DFT results

Formula, Symmetry, Functional, Remark, Result, experiment
RhNiCuGa, F-43m, MACE-MPA-0 (machine-learned potential), -, G_VRH 43.38 GPa; VRH Young's modulus 120.3 GPa; C11 195.8 GPa; C12 168.3 GPa; C44 88.86 GPa; Poisson's ratio (Voigt–Reuss–Hill average) 0.387, -
Cr2RhN, R3m, MACE-MPA-0 (machine-learned potential), -, G_VRH 98.51 GPa; VRH Young's modulus 251.3 GPa; C11 295.6 GPa; C12 111.2 GPa; C13 128.3 GPa; C33 364.8 GPa, -
Sr4PbSe5, I4/m, SevenNet-l3i5 (machine-learned potential), -, G_VRH 20.85 GPa; VRH Young's modulus 53.43 GPa; C11 79.77 GPa; C12 24.82 GPa; C13 17.71 GPa; C33 86.73 GPa, -
Cu2Ag7, P-31m, EAM (force field), -, G_VRH 35.58 GPa; VRH Young's modulus 96.74 GPa; C11 172.9 GPa; C12 90.11 GPa; C13 79.03 GPa; C33 190.9 GPa, -
α-quartz silica, -, MACE-MPA-0 (machine-learned potential), -, G_VRH 42.38 GPa; VRH Young's modulus 90.42 GPa; C11 85.88 GPa; C12 1.11 GPa; C13 11.91 GPa; C33 92.83 GPa, "shear modulus = 44.3 GPa (295 K, Voigt-Reuss-Hill average of measured elastic constants), Young's modulus = 75.8 GPa (quartz, single crystal, whisker, 2-10 micron), C11 = 86.05 GPa (α-quartz, single crystal, 298 K, constant electric field), C12 = 7 GPa (quartz, single crystal, 293 K), C13 = 11.9 GPa (α quartz, single crystal), C33 = 105.75 GPa (α-quartz, single crystal, 293 K, ultrasonic)"
Zr3Ni, Cmcm, EAM (force field), doubtful: it relaxed to a cell whose proportions differ from the given one's by over 8%, G_VRH 36.97 GPa; VRH Young's modulus 99.92 GPa; Poisson's ratio (Voigt–Reuss–Hill average) 0.351; v_L (polycrystal) 4.746 km s⁻¹; transverse wave speed c_T in a polycrystalline solid 2.272 km s⁻¹; θ_D from elastic constants 283.7 K, -
LiCuHPS4, P1, SG4, -, G_VRH 15.30 GPa; VRH Young's modulus 39.24 GPa; highest zone-center phonon frequency of the computed cell 1813 cm^-1; Poisson's ratio (Voigt–Reuss–Hill average) 0.282; v_L (polycrystal) 4.262 km s⁻¹; transverse wave speed c_T in a polycrystalline solid 2.348 km s⁻¹, -
Hf2Sn2S5Se3, Pm, rVV10, -, G_VRH 19.10 GPa; VRH Young's modulus 48.51 GPa; Poisson's ratio (Voigt–Reuss–Hill average) 0.270, -
KLi2Au3P2, R-3m, SevenNet-0+D3(BJ) (machine-learned potential), doubtful: the cell is unstable against strain in DFT, G_VRH 11.85 GPa; VRH Young's modulus 32.60 GPa; C11 52.97 GPa; C12 42.30 GPa; C13 28.65 GPa; C33 88.51 GPa, -
MgCd3SeTe3, Pm, PET-OMAD-S+D3(BJ) (machine-learned potential), -, G_VRH 11.93 GPa; VRH Young's modulus 32.88 GPa; highest zone-center phonon frequency of the computed cell 285.6 cm^-1; mixing energy relative to Cd4SeTe3 and Mg4SeTe3 in the Amm2 structure 2.376 meV atom⁻¹; Poisson's ratio (Voigt–Reuss–Hill average) 0.378; v_L (polycrystal) 3.328 km s⁻¹, -
InAlS3, Cmc21, PET-OMat-S+D3(BJ) (machine-learned potential), -, G_VRH 14.58 GPa; VRH Young's modulus 38.99 GPa; Poisson's ratio (Voigt–Reuss–Hill average) 0.337, -
Nb5Fe, Cmmm, MACE-MPA-0 (machine-learned potential), -, G_VRH 41.61 GPa; VRH Young's modulus 116.5 GPa; Poisson's ratio (Voigt–Reuss–Hill average) 0.399; v_L (polycrystal) 5.420 km s⁻¹; transverse wave speed c_T in a polycrystalline solid 2.220 km s⁻¹; θ_D from elastic constants 290.6 K, -